compound	space group	case	functional	remark	result	observed
Rb1 S2 Se2 Tl1 Yb2	R3m, no. 160	-	r²SCAN	doubtful	mean density of states in a window of roughly ±0.2 eV centred on EF 1.523 states/eV per atom	-
Cr3B4	Immm	+1.5% biaxial strain in the (100) plane	PET-MAD-S 1.6 (machine-learned potential)	-	E(ε) − E(0) 6.720 meV atom⁻¹; mean biaxial stress (tension positive) 9.192 GPa	-
Cd3 Mg2 O5	Imm2, no. 44	-	SevenNet-0 (machine-learned potential)	-	enthalpy of formation -1.67 eV per atom	-
Al2InGaO6	P-3m1	-	LDA	-	theoretical Eg (direct) 2.974 eV	-
L10 NiFe	P4/mmm	+1% biaxial strain in the (001) plane, other dimensions held	EAM (force field)	without LO-TO splitting	highest optical phonon frequency at Γ 285 cm^-1	-
GaAl2As3	P3m1	-1.6% uniaxial strain along [1-100]	PBEsol	without LO-TO splitting	highest optical phonon frequency at Γ 371 cm^-1	-
CuAlI4	-	sheet	GLLB-SC	-	orientationally averaged effective hole mass (harmonic average) 0.682 m_0	-
Cs1 F2 Na1	R3̄m, no. 166	biaxial ε∥ = +1.5%, (0001) plane	r²SCAN	-	me* 0.45 m_0	-
YScAl2P4	R-3m	-	PET-OMAD-S (machine-learned potential)	-	wavenumber of the lowest-lying optical phonon at the Brillouin zone centre (negative if imaginary) 42.88 cm^-1	-
face-centered cubic Pb	-	at a pressure of 2 GPa	PBEsol	-	mean density of states in a window of roughly ±0.2 eV centred on EF 0.478 states/eV per atom; average Fermi velocity 14.68 10⁵ m/s; ħω_p (directional average) 9.797 eV; ρ × λ (directional average) 7.708 10⁻¹⁶ Ω m²	Pb (Fm-3m) at ambient pressure: plasma energy 7.36 eV (from a Drude fit to permittivity)
Co6 Fe5 Pt1	Pmmm, no. 47	+1.8% [100]/[001] shear strain	PET-OMat-S (machine-learned potential)	-	E(ε) − E(0) 1.491 meV atom⁻¹; shearing stress 2.251 GPa	-
Al1 B1 N2	P3m1, no. 156	biaxial ε∥ = +2%, (0001) plane	PBE	-	theoretical E_gap 4.46 eV	-
Co1 Fe1 Mn2	Pmm2, no. 25	+1% [001] uniaxial strain	LDA	doubtful	mean density of states in a window of roughly ±0.2 eV centred on EF 1.166 states/eV per atom; average Fermi velocity 2.718 10⁵ m/s	-
Mg1 O2 Sn1	Imma, no. 74	-1.2% [010] uniaxial strain	r2SCAN+D3(BJ)	doubtful	orientationally averaged effective hole mass (harmonic average) 0.655 m_0	-
F1 Ti1	P6₃mc, no. 186	at a pressure of 10 GPa	PBEsol	-	theoretical E_gap 0.00 eV	-
Ca3ZnF8	Cmmm	-	PBEsol	-	D_calc 3.193 g/cm3; average nearest-neighbor distance ⟨dNN⟩ 2.127 Å; unit-cell parameter a 7.116 Å; b lattice parameter 7.163 Å; unit-cell edge length c 6.888 Å; average distance from the Ca site to its 6 nearest neighbors 2.249 Å	-